{"compound": "P-gold(I) bromide", "system": "ultrathin sheet, 1 monolayer", "method": "revTPSS", "theoretical lowest direct bandgap [eV]": 2.160}
{"compound": "Al₅InAs₆", "space_group": "#8", "system": "(0 1 0) surface plane, film 12.2 angstroms in thickness", "method": "DFT-PBEsol", "theoretical lowest direct bandgap [eV]": 1.481}
{"compound": "GeSiO₄", "space_group": "#14", "system": "(0 1 0) surface plane, film 6.5 angstroms in thickness", "method": "HSE06@PBE", "theoretical lowest direct bandgap [eV]": 4.884}
{"compound": "MoSeTe", "space_group": "#160", "system": "ultrathin sheet, 1 monolayer", "method": "DFT (LDA)", "theoretical lowest direct bandgap [eV]": 1.402}
{"compound": "GeSb₂Se₄", "space_group": "#160", "system": "ultrathin sheet, 1 monolayer", "method": "rev-vdW-DF2", "remark": "doubtful: the gap is so narrow that the bands may be crossed or inverted", "theoretical lowest direct bandgap [eV]": 0.399}
{"compound": "Mg2ZnO3", "space_group": "Immm", "system": "(010) surface, 4.3 Å film", "method": "PBEsol+D3(BJ)", "theoretical lowest direct bandgap [eV]": 2.498}
{"compound": "Ga2TeSe", "space_group": "P3m1", "system": "sheet, 2 layers", "method": "HSE06@PBE", "theoretical lowest direct bandgap [eV]": 1.685, "experiment": "GaTe0.5Se0.5 (alloy, monoclinic, C2/m): band gap 1.8 eV (nanostructure, photoluminescence)"}
{"compound": "Ga₂SeS", "space_group": "#186", "system": "ultrathin sheet, layer count 4", "method": "PBE+D3(BJ)", "theoretical lowest direct bandgap [eV]": 1.140}